Simulation summary

Compound, Space group, System, Theory, Remark, Volume per atom [A^3/atom], lab value
TiAl, P-6m2, -, PET-OMat-S (machine-learned potential), -, 17, -
AlGaN2, R3m, -, RPBE, -, 11, -
ZrSi₂N₄, I-42d, -, PBE, -, 11, -
AgSn8Sb, C222, -, MACE-MPA-0 (machine-learned potential), -, 28, -
Ga₅AlN₆, Cm, biaxially strained by -2.4% in the (001) plane, GFN1-xTB (tight binding), -, 12, -
ordered Hg₀.₇₅Zn₀.₂₅Se₀.₅Te₀.₂₅S₀.₂₅, Pm, biaxially strained by -2% in the (001) plane, MACE-MPA-0 (machine-learned potential), -, 29, -
Ho₂NiGa₁₀, I4/mmm, -, PBE, -, 19, -
W₂MoO₉, Cmmm, -, PET-OMat-S (machine-learned potential), -, 15, -
InGa3O6, Cm, +2% biaxial strain in the (010) plane, PBEsol, -, 12, -
FeCo₂, I4/mmm, -, CHGNet 0.3.0 (machine-learned potential), doubtful: it relaxed to a cell whose proportions differ from the given one's by over 8%, 11, -
ordered Ge₀.₅Si₀.₅O₂, P6₃, -, SevenNet-0 (machine-learned potential), -, 17, -
LaBiAl₂O₆, R32, -, MACE-MPA-0 (machine-learned potential), -, 11, -
TiVO₄, I4₁md, -, PBEsol, -, 10, -
P₂TeO₈, Pnnm, -, PET-OMat-S (machine-learned potential), -, 13, -
Li₄RuIrO₆, C2, biaxially strained by +1.6% in the (010) plane, PBE, -, 9, -
rocksalt NiO, -, biaxially strained by -2.4% in the (001) plane, MACE-MPA-0 (machine-learned potential), -, 9, unstrained NiO (Fm-3m): volume = 9.08 Å³/atom (diffraction)